Calculated properties

Compound & Space group & Case & experiment & Theory & Remark & Result \\
\hline
Sn5GeSi4 & R3m & - & - & GGA-PBEsol & - & density of states within about 0.2 eV of the Fermi level 0.188 states/eV per atom \\
IrCo2 & C2/c & - & - & GGA-PBE & doubtful & density of states within about 0.2 eV of the Fermi level 1.320 states/eV per atom \\
Ti$_5$Nb & #47 & +2.4% isotropic strain within the (010) plane & - & GGA-PBE & - & density of states within about 0.2 eV of the Fermi level 1.900 states/eV per atom; mean in-plane stress, positive in tension 0.994 GPa \\
VMoSe$_4$ & #187 & - & - & GGA-PBE & - & density of states within about 0.2 eV of the Fermi level 0.210 states/eV per atom; spin polarisation near the Fermi level -35.37 %; largest spin moment on one atom 1.126 μB \\
Pt$_3$Zn$_3$Sn$_2$ & #25 & uniaxial ε_[100] = +2%, ε$_⊥$ = 0 & - & DFT-LDA & - & density of states within about 0.2 eV of the Fermi level 0.304 states/eV per atom \\
Ag$_4$AuCuSn$_2$ & #38 & - & - & GGA-PBE & - & density of states within about 0.2 eV of the Fermi level 0.268 states/eV per atom \\
B1 ZrN & - & under 7.5 GPa & ZrN (Fm-3m): plasma energy = 7.35 eV (film, 295 K, Drude-Lorentz fit to published optical spectra) & r2SCAN meta-GGA & - & density of states within about 0.2 eV of the Fermi level 0.317 states/eV per atom; mean Fermi velocity 10.64 10⁵ m/s; Drude plasma energy (mean over directions) 9.094 eV; resistivity times mean free path, ρλ (mean over directions) 6.558 10⁻¹⁶ Ω m² \\
WMoSe$_6$ & #123 & - & - & GGA-PBEsol & doubtful & density of states within about 0.2 eV of the Fermi level 0.694 states/eV per atom \\
ScTaV$_2$Re$_2$ & #44 & - & - & DFT-LDA & - & density of states within about 0.2 eV of the Fermi level 0.473 states/eV per atom \\
tetragonal WB & - & - & - & DFT-LDA & - & density of states within about 0.2 eV of the Fermi level 0.300 states/eV per atom \\
Zn4P3 & R-3m & - & - & rev-vdW-DF2 & - & density of states within about 0.2 eV of the Fermi level 0.480 states/eV per atom \\
orthorhombic NiGe & #62 & uniaxial ε_[010] = +2%, ε$_⊥$ = 0 & - & DFT-LDA & - & density of states within about 0.2 eV of the Fermi level 0.277 states/eV per atom; energy relative to the unstrained cell 3.731 meV/atom; uniaxial stress, positive in tension 4.242 GPa \\
BiP & P-6m2 & - & - & LDA (VWN) & - & density of states within about 0.2 eV of the Fermi level 0.481 states/eV per atom \\
TaVCN & P3m1 & +1.5% biaxial strain in the (10-10) plane & - & GGA-PBEsol & - & density of states within about 0.2 eV of the Fermi level 0.685 states/eV per atom; mean Fermi velocity 2.804 10⁵ m/s; energy relative to the unstrained cell 9.628 meV/atom; mean in-plane stress, positive in tension 10.24 GPa \\
AgAl & #187 & - & - & DFT-LDA & - & density of states within about 0.2 eV of the Fermi level 0.236 states/eV per atom; mean Fermi velocity 9.869 10⁵ m/s \\
ReCl$_6$ & #148 & -2% uniaxial deformation along [0001] & - & r2SCAN+rVV10 & - & density of states within about 0.2 eV of the Fermi level 0.493 states/eV per atom; spin polarisation near the Fermi level 99.90 %; largest spin moment on one atom 0.930 μB; energy relative to the unstrained cell 1.473 meV/atom; uniaxial stress, positive in tension -0.868 GPa \\
PtIrNiAl & #160 & - & - & GGA-PBE & - & density of states within about 0.2 eV of the Fermi level 0.991 states/eV per atom \\
IrCo2Ni & Pmmm & +3.6% shear strain between [010] and [001] & - & GGA-PBE & not the ground state & density of states within about 0.2 eV of the Fermi level 1.562 states/eV per atom; mean Fermi velocity 2.348 10⁵ m/s; spin polarisation near the Fermi level -27.90 %; largest spin moment on one atom 1.549 μB; energy relative to the unstrained cell 7.234 meV/atom; shear stress 5.384 GPa \\
TaSnSe$_4$ & #164 & - & - & DFT-LDA & - & density of states within about 0.2 eV of the Fermi level 0.346 states/eV per atom \\
Cr$_2$WMoN$_4$ & #8 & +2.4% isotropic strain within the (100) plane & - & GGA-PBE & - & density of states within about 0.2 eV of the Fermi level 0.609 states/eV per atom; energy relative to the unstrained cell 17.74 meV/atom; mean in-plane stress, positive in tension 12.48 GPa \\
B2 MgAg & Pm-3m & - & - & r2SCAN+rVV10 & - & density of states within about 0.2 eV of the Fermi level 0.266 states/eV per atom; mean Fermi velocity 13.29 10⁵ m/s \\
KCu$_4$As$_2$ & #166 & ε$_{biax}$ = +3% in the (0001) plane, all other strains zero & - & PW91 & - & density of states within about 0.2 eV of the Fermi level 0.336 states/eV per atom; energy relative to the unstrained cell 18.53 meV/atom; mean in-plane stress, positive in tension 4.958 GPa \\
Zr$_5$C$_2$N$_3$ & #12 & -0.75% uniaxial deformation along [100] & - & GGA-PBEsol & - & density of states within about 0.2 eV of the Fermi level 0.272 states/eV per atom; energy relative to the unstrained cell 0.978 meV/atom; uniaxial stress, positive in tension -3.384 GPa \\
Mn2ZnAl & P4/mmm & - & - & GGA-PBEsol & - & density of states within about 0.2 eV of the Fermi level 0.691 states/eV per atom; mean Fermi velocity 3.751 10⁵ m/s; spin polarisation near the Fermi level -46.37 %; largest spin moment on one atom 2.448 μB \\